hexagonal PdYMg (10-10) (P-62m), slab thickness = 12.8 Å; PBEsol; workfunction: 3.2 eV
In2Ga5Sb7 (P1), Al substituting for In, 1 in 4; HSE06; theoretical largest energy gap near the Fermi level: 0.849 eV; theoretical energy of the lowest unoccupied state relative to the highest occupied state: 0.849 eV
monoclinic GeNO2 (Pm), neutral Vac_Ge defect (site 1 of 2), calculated in a cell of 32 atoms; evGW0@r2SCAN (remark: doubtful); theoretical largest energy gap near the Fermi level: 3.739 eV
MgZn2O3 (P-3m1), (11-20) surface, 9.0 Å film; HSE12 (remark: doubtful: it includes the strain energy of another functional's geometry); surface energy: 1.9 J m-2
Na2AuCoO4 (Amm2); r2SCAN (remark: not the ground state); electron band mass: 3.65 m0
tetragonal IrCa4 (I41/amd), Ru_Ir defect, 1 out of 6; r2SCAN; density of electronic states g(E) within roughly 0.4 eV on either side of the Fermi level: 0.563 states/eV per atom
rhombohedral ordered In0.2Ga0.8As0.6Sb0.4 (11-20) (R3m), slab thickness = 4.2 Å; r2SCAN; theoretical energy gap: 1.6 eV
Sc2In2AlN5 (R-3m), Ti substituting for Sc, 1 in 8; HSE12; theoretical energy of the lowest unoccupied state relative to the highest occupied state: 0.000 eV
rhombohedral ordered GaP0.625As0.375 (R3m), neutral Vac_P defect (site 2 of 5), calculated in a cell of 48 atoms; HSE06; theoretical largest energy gap near the Fermi level: 0.372 eV; theoretical energy of the lowest unoccupied state relative to the highest occupied state: 0.000 eV
orthorhombic ordered Ga0.2Al0.8N (001) (Immm), slab thickness = 7.2 Å; HISS; theoretical energy gap: 2.4 eV
BaAg2GaSn (P4/nmm), (100) surface, 11.8 Å film; r2SCAN; surface energy: 0.7 J m-2
cubic PtSe (Fm-3m); GFN1-xTB (tight binding); average volume per atom: 19 Å3/atom
In2GaPSb2 (I-4m2); PET-MAD-S 1.6 (machine-learned potential); heat of formation: -0.2 eV/atom
triclinic HfLi2Na2O4 (P-1); HSE06; theoretical energy gap: 4.9 eV
tetragonal Cs2GeCl5Br (100) (I4mm), slab thickness = 14.7 Å; LDA; electron affinity: 5.0 eV
cubic PbY3C (Pm-3m); WC; theoretical energy gap: 0.0 eV
MgSbSe2I (C2/m); HSE06; shortest interatomic distance: 2.582 Å
MgSnCoF6 (P312), (11-20) surface, 8.0 Å film; r2SCAN+rVV10; net spin moment: 0.3 μ_B/atom
monoclinic Ga3Pt2Rh10La6As9 (C2), middle one of the dopant pairs; HSE06; density of electronic states g(E) within roughly 0.4 eV on either side of the Fermi level: 0.417 states/eV per atom
tetragonal RhIr2 (001) (I41/amd), slab thickness = 5.7 Å; HSE06; density of electronic states g(E) within roughly 0.2 eV on either side of the Fermi level: 1.039 states/eV per atom
IrNiCu2Al4 (Cmm2); MS-PBEl; density of electronic states g(E) within roughly 0.4 eV on either side of the Fermi level: 0.280 states/eV per atom
tetragonal Ni2Nb3 (I4/mmm); PBEsol; density of electronic states g(E) within roughly 0.4 eV on either side of the Fermi level: 0.975 states/eV per atom
orthorhombic ordered Cd0.25Zn0.75O (Pmn21), Se_O defect (site 1 of 3), 1 out of 16; HSE06; theoretical largest energy gap near the Fermi level: 1.861 eV; theoretical energy of the lowest unoccupied state relative to the highest occupied state: 1.861 eV; vs lab value: Cd0.25Zn0.75O (alloy, P63mc): band gap = 2.46 eV (film, near-band-edge luminescence)
trigonal Al3In2RhY3 (P31m), Fe_Al defect, 1 out of 9; LDA (remark: doubtful: it includes the strain energy of another functional's geometry); substitution energy: 2.0 eV
V5Cr4Ni (P4/mmm), (101) surface, 11.3 Å film; HISS (remark: doubtful: it includes the strain energy of another functional's geometry); surface energy: 3.1 J m-2
tetragonal CoFeLaB2 (100) (I-4m2), slab thickness = 7.3 Å; MACE-MPA-0 (machine-learned potential); surface energy: 2.0 J m-2
CoNiZnGe (F-43m), (110) surface, 6.0 Å film; HSE12s (remark: doubtful: it includes the strain energy of another functional's geometry); surface energy: 1.1 J m-2
LaZr2Sn (Cmcm); AM05; density of electronic states g(E) within roughly 0.2 eV on either side of the Fermi level: 1.199 states/eV per atom
GaLiSi2O6 clinopyroxene (001) (C2/c), slab thickness = 7.4 Å; MACE-MPA-0 (machine-learned potential); surface energy: 1.3 J m-2
tetragonal CuAg (100) (P4/nmm), slab thickness = 8.5 Å; r2SCAN+SOC; workfunction: 4.3 eV
tetragonal WNbGeSi3 (P4mm), neutral N_i defect, supercell size: 24 atoms, reference: pure elements; r2SCAN; formation energy E_f: 2.8 eV
Pd (Fm-3m), (111) surface, 17.9 Å film; LDA (remark: doubtful: it includes the strain energy of another functional's geometry); surface energy: 1.9 J m-2; vs lab value: Pd (fcc, Fm-3m): mean surface energy = 2.1 J/m²